Simulation summary

crystal & space group & system & functional & result & experiment \\
\hline
NaCaLaH6 & P3 & - & HSE06 hybrid DFT & calculated direct band gap 4.514 eV & - \\
Al4As3Sb & Pmm2 & +0.5% biaxial strain in the (001) plane & HSE06 hybrid DFT & calculated direct band gap 1.517 eV & - \\
InGa3As4 & Pm & on the lattice of InGa3P4 & HSE06 hybrid DFT & calculated direct band gap 1.367 eV & In0.25Ga0.75As (alloy, F-43m): band gap 1.18 eV (film, strained on GaAs, optical measurement) \\
Sc3InN4 & Pmmm & +1.2% biaxial strain in the (010) plane & r2SCAN meta-GGA & calculated direct band gap 1.082 eV & - \\
LiInTe2 & P3m1 & - & PBEsol+D3(BJ) & calculated direct band gap 0.971 eV & LiInTe2 (chalcopyrite, I-42d): band gap 1.46 eV \\
BeCd4Se5 & R3m & - & HSE06 hybrid DFT & calculated direct band gap 1.724 eV & - \\
Na4BeAs2 & R-3m & - & HSE06 hybrid DFT & calculated direct band gap 1.419 eV & - \\
InAl6Sb7 & R3m & - & HSE06 hybrid DFT & calculated direct band gap 1.510 eV & - \\
In5PAs3Sb & Imm2 & - & AK13 & calculated direct band gap 0.544 eV & - \\
AlTe & R-3m & - & HSE06+D3(BJ) & calculated direct band gap 2.254 eV & - \\
Rb2CdZnAs2 & P-6m2 & - & HSE06 hybrid DFT & calculated direct band gap 0.343 eV; reciprocal of the direction-averaged inverse hole effective mass 0.119 m0 & - \\
HfSn2SiO8 & Cmm2 & - & DD-PBE0 & calculated direct band gap 4.361 eV & - \\
RbAu & Fm-3m & - & HSE06 hybrid DFT & calculated direct band gap 2.768 eV & - \\
ZrCoAs & F-43m & - & HSE06 hybrid DFT & calculated direct band gap 2.735 eV; reciprocal of the direction-averaged inverse hole effective mass 1.072 m0 & - \\
LaYO3 & P-6m2 & - & r2SCAN+D3(BJ) & calculated direct band gap 2.593 eV & - \\
Rb2NaAgTiSe4 & C222 & at 2 GPa & HSE06 hybrid DFT & calculated direct band gap 2.238 eV & - \\
Mg2SnGeAs4 & I-4 & - & mBJ+SOC & calculated direct band gap 1.372 eV & - \\
Ca2AlTaO6 & Fm-3m & on the lattice of Sr2AlTaO6 & HSE06 hybrid DFT & calculated direct band gap 5.130 eV & - \\
Ba2AuN & R3m & - & WC & calculated direct band gap 0.906 eV & - \\
Ba6GeO8 & Fm-3m & - & HSE06 hybrid DFT & calculated direct band gap 2.169 eV & - \\
Sc2In2AlN5 & R-3m & - & DD-PBE0 & calculated direct band gap 2.861 eV & - \\
InGa2BAs4 & Pmm2 & - & HSE06 hybrid DFT & calculated direct band gap 0.808 eV & - \\
AlN & Fm-3m & +1.6% uniaxial strain along [111] & PBE0 & calculated direct band gap 7.706 eV & AlN (F-43m): smallest direct gap 5.93 eV (film, spectroscopic ellipsometry) \\
GaAsO4 & Cmmm & on the lattice of AlAsO4 & HSE06 hybrid DFT & calculated direct band gap 3.563 eV & - \\
RbLiZnS2 & C2/c & +3% biaxial strain in the (100) plane & HSE06 hybrid DFT & calculated direct band gap 3.610 eV & - \\
K2MgBrClI2 & Immm & - & RS-DDH & calculated direct band gap 5.751 eV & - \\
In3Al2P3As2 & R3m & - & HSE06 hybrid DFT & calculated direct band gap 1.445 eV & - \\
Sc2SbAsO6 & R3m & - & HSE06 hybrid DFT & calculated direct band gap 5.225 eV; reciprocal of the direction-averaged inverse hole effective mass 2.413 m0 & - \\
Cs4Na2Li2TeSe3 & Fmm2 & - & PBEsol+D3 & calculated direct band gap 2.170 eV & - \\
rhombohedral MoS2 & - & - & DFT-LDA & calculated direct band gap 1.842 eV & - \\
ilmenite-type LiNbO3 & R-3 & +2% biaxial strain in the (11-20) plane, other dimensions held & optB88-vdW & calculated direct band gap 3.788 eV & unstrained LiNbO3 (R3c): smallest direct gap 3.9 eV (single crystal, 298 K, direct transition) \\
Ag2NaInI4 & P2/m & - & TPSSh & calculated direct band gap 2.584 eV & - \\